DFT results

WFe₂Ni₅ (space group I4/mmm, tetragonal)
functional: DFT (PBEsol)
volume: 11.2 Å³/atom

CuAu-type In₀.₅Ga₀.₅P, (001)-plane biaxial strain: +1.2%
functional: DFT (PBEsol)
remark: without LO-TO splitting
top optical phonon: 330 cm-1
observed: unstrained In0.5Ga0.5P (alloy, F-43m): highest zone-centre phonon 372 cm⁻¹ (infrared transmission)